DFT results

formula & symmetry & system & lab value & theory & remark & result \\
\hline
Ta$_{2}$Hf$_{2}$MoP$_{5}$ (tantalum hafnium molybdenum phosphide) & P$\bar{6}$m2 & - & - & HSE06 & - & density of states within about 0.2 eV of the Fermi energy 0.468 states/eV per atom \\
intermetallic BaMgCd & P$\bar{6}$m2 & on the lattice of BaMgAg & - & HSE06 & - & density of states within about 0.2 eV of the Fermi energy 0.883 states/eV per atom; average Fermi velocity 4.707 10⁵ m/s \\
ClIMgO$_{2}$PbSr & Cm & - & - & optB88-vdW & doubtful: it includes the strain energy of another functional's geometry & enthalpy of formation -2.22 eV/atom \\
BiBrCa$_{4}$Te$_{2}$ & I4/mmm & - & - & BEEF-vdW & - & polycrystalline shear modulus in the Voigt-Reuss-Hill approximation 20.00 GPa; modulus of elasticity (Hill average) 49.29 GPa; elastic stiffness constant C$_{11}$ 73.07 GPa; elastic stiffness constant C$_{12}$ 13.29 GPa; elastic stiffness constant C$_{13}$ 12.95 GPa; elastic stiffness constant C$_{33}$ 54.27 GPa \\
hexagonal WSi2 & P6222 & +0.8% uniaxial strain along [11-20] & - & PBEsol & - & lowest zone-center optical phonon frequency (negative if imaginary) 154.7 cm⁻¹ \\
CsK$_{2}$Au$_{3}$Br$_{6}$ (cesium potassium gold bromide) & C2/m & - & - & PBEsol & - & enthalpy of formation -0.97 eV/atom \\
HgSTeZn & I2$_{1}$2$_{1}$2$_{1}$ & - & - & r2SCAN & - & distance from sulfur to the furthest atom in its first coordination sphere 2.612 Å \\
CaSr2InO & P4/mmm & - & - & PBEsol & - & mean atomic volume 25.7 Å³ per atom \\
C$_{3}$N$_{6}$Y$_{2}$ & C2/m & - & - & HISS & - & bulk modulus K 113 GPa \\
intermetallic Li$_{2}$LaPd$_{2}$ & Fmmm & - & - & HSE06 & - & density of states within about 0.4 eV of the Fermi energy 0.343 states/eV per atom; maximum phonon frequency at Γ (simulation cell) 382.2 cm⁻¹ \\
K$_{2}$LiP (potassium lithium phosphide) & R3m & - & - & PBEsol & - & electron band mass 0.14 m0 \\
intermetallic Ta$_{2}$PtPd & Cmmm & +0.5% biaxial strain in the (001) plane & - & r2SCAN & - & density of states within about 0.2 eV of the Fermi energy 0.606 states/eV per atom; average Fermi velocity 5.664 10⁵ m/s; ΔE vs. the undeformed cell 1.212 meV/atom; half-trace of the in-plane stress tensor (compression negative) 2.493 GPa \\
Al4PAs3 & I-42m & - & - & r2SCAN & - & elastic stiffness constant C$_{13}$ 58.76 GPa; elastic stiffness constant C$_{33}$ 122.4 GPa; elastic stiffness constant C$_{44}$ 60.69 GPa; Poisson's ratio (Voigt–Reuss–Hill average) 0.255; empirically estimated Vickers hardness 7.077 GPa; longitudinal wave speed c$_{L}$ in a polycrystal 6.479 km s⁻¹ \\
Sc3Ag2Al & P-3m1 & - & - & r2SCAN & - & e-ph resistivity at 300 K (I ∥ ab) 38.75 micro-ohm cm; phonon-limited resistivity along the c axis at 300 K 64.80 micro-ohm cm; EPC constant λ 0.479; electronic mean free path at T = 300 K 3.471 nm \\
AsMg$_{2}$Na$_{2}$Sb & P4mm & - & - & PBEsol & - & electron band mass 0.14 m0 \\
CNbSnTa & P$\bar{3}$m1 & - & - & r2SCAN & - & density of states within about 0.2 eV of the Fermi energy 0.392 states/eV per atom \\
Ca2Al2Se5 & P-3m1 & - & - & r2SCAN+D3(BJ) & - & enthalpy of formation -1.54 eV/atom \\
HfPt4S10 & C2/m & - & - & rVV10 & - & bulk modulus K 45 GPa \\
MgSTe$_{3}$Zn$_{3}$ & R3m & on the lattice of CdZn3STe3 & - & r2SCAN+D3(BJ)-ATM & without LO-TO splitting & ω$_{max}$(Γ) 326 cm⁻¹ \\
CdCu$_{2}$GeTe$_{4}$ & I$\bar{4}$2m & -0.8% uniaxial strain along [001] & - & PBEsol & - & ΔE vs. the undeformed cell 0.202 meV/atom; σ$_{uniaxial}$ (tensile > 0) -0.287 GPa \\
BCCo$_{4}$Sc$_{2}$Si$_{2}$ & Amm2 & - & - & HISS & - & mean atomic volume 11.0 Å³ per atom \\
InGa$_{3}$Al$_{4}$P$_{8}$ (indium gallium aluminum phosphide) & R3m & - & - & r2SCAN & without LO-TO splitting & ω$_{max}$(Γ) 479 cm⁻¹ \\
Pd7In & I4/mmm & - & - & PBEsol & - & density of states within about 0.2 eV of the Fermi energy 1.266 states/eV per atom; polycrystalline shear modulus in the Voigt-Reuss-Hill approximation 52.22 GPa; modulus of elasticity (Hill average) 143.4 GPa; elastic stiffness constant C$_{11}$ 223.3 GPa; elastic stiffness constant C$_{12}$ 176.3 GPa; elastic stiffness constant C$_{13}$ 168.2 GPa \\
intermetallic TiAg$_{2}$In & Fm$\bar{3}$m & - & - & PBEsol & - & elastic stiffness constant C$_{44}$ 77.88 GPa; directionally averaged bare plasma frequency 3.928 eV; bulk resistivity × MFP, directional mean 13.66 10⁻¹⁶ Ω m²; Poisson's ratio (Voigt–Reuss–Hill average) 0.397 \\
Sr2Mn2OS2F2 & I4/mmm & - & - & HSE06 & - & enthalpy of formation -2.56 eV/atom \\
AsLa$_{2}$P$_{4}$Sc$_{3}$ & Imm2 & - & - & r2SCAN & - & density of states within about 0.2 eV of the Fermi energy 0.082 states/eV per atom \\
ordered Sn$_{0.5}$Si$_{0.5}$O$_{2}$ & P6$_{3}$ & - & - & r2SCAN & - & electron band mass 0.58 m0 \\
Cl$_{2}$F$_{4}$GaTl & C2/m & - & - & r2SCAN+D3(BJ)-ATM & doubtful: it includes the strain energy of another functional's geometry & enthalpy of formation -1.97 eV/atom \\
alpha-molybdenum ditelluride & - & +1% uniaxial strain along [11-20] & unstrained MoTe2 (2H, P63/mmc): band gap = 0.88 eV (300 K, infrared measurement at ambient conditions) & HSE06 & - & theoretical band gap E$_{g}$ 1.18 eV \\
L12 TiPt3 & Pm-3m & +2% uniaxial strain along [111] & - & PBEsol & - & lowest zone-center optical phonon frequency (negative if imaginary) 93.49 cm⁻¹ \\
AlSb & F-43m & at 1 GPa & AlSb (F-43m) at ambient pressure: highest zone-centre phonon = 319 cm⁻¹ (infrared reststrahlen reflectivity) & r2SCAN & without LO-TO splitting & ω$_{max}$(Γ) 322 cm⁻¹ \\
Bi$_{2}$OS$_{2}$ & P4/nmm & -1.5% biaxial strain in the (110) plane & Bi2OS2 (P4/nmm): optical gap = 0.99 eV (from a Tauc plot that assumes a direct transition, at an unstated temperature, by diffuse reflectance, on a powder) & rVV10 & - & theoretical smallest direct gap 0.875 eV \\